1. LaYFe<sub>2</sub>O<sub>6</sub> (P4/mmm): PET-OMat-S (machine-learned potential) mean atomic volume 12.0 Å³/atom
2. AuPb<sub>2</sub>Sn<sub>2</sub> (Ccc2), +1% biaxial strain in the (001) plane: DFT (r2SCAN) cell length a 6.813 Å, lattice constant b 12.22 Å, unit cell dimension c 6.637 Å, crystal density 10.21 g/cm^3, average nearest-neighbor distance 2.933 Å, shortest Au nearest-neighbour distance 2.879 Å
3. SrCdAsI (Pmm2): DFT-PBEsol softest optical mode frequency at q = 0 (negative if unstable) 19.07 cm-1
4. rocksalt AlAs: DFT (r2SCAN) (remark: without LO-TO splitting) highest optical phonon frequency at Γ 175 cm-1; vs lab value: AlAs (zinc blende, F-43m): highest zone-centre phonon = 363 cm⁻¹ (Raman)
5. Ta2W3Ge5Si5 (Cm), -3.6% uniaxial strain along [010]: DFT-PBEsol near-Fermi-level density of states (DOS, window half-width ≈ 0.4 eV) 0.263 states/eV per atom, strain-induced change in total energy 26.55 meV/atom, uniaxial stress (tension positive) -16.65 GPa
6. hcp Pd (P6<sub>3</sub>/mmc): DFT (r2SCAN) near-Fermi-level density of states (DOS, window half-width ≈ 0.2 eV) 2.321 states/eV per atom, average Fermi velocity 2.473 10⁵ m/s
7. Cd<sub>2</sub>SSe (P3m1): DFT (r2SCAN) ΔE<sub>f</sub> -0.77 eV per atom
8. Ni<sub>6</sub>Li<sub>6</sub>Zn<sub>2</sub>SnGe (Fmm2), on the lattice of Pt6Li6Zn2SnGe: DFT-PBE near-Fermi-level density of states (DOS, window half-width ≈ 0.4 eV) 0.696 states/eV per atom
9. Al<sub>2</sub>SbAs (R3m), -0.8% biaxial strain in the (0001) plane: MS2 (remark: doubtful: it includes the strain energy of another functional's geometry) strain-induced change in total energy -2.260 meV/atom
10. zinc-blende SiGe (F-43m): revTPSS mean atomic volume 21.5 Å³/atom
11. LaFe3Si2 (P6/mmm), on the lattice of LaRu3Si2: DFT-PBE magnetic moment per atom 0.59 Bohr magnetons per atom
12. TaVSe<sub>5</sub> (I4mm), at 2 GPa: DFT (r2SCAN) near-Fermi-level density of states (DOS, window half-width ≈ 0.2 eV) 0.604 states/eV per atom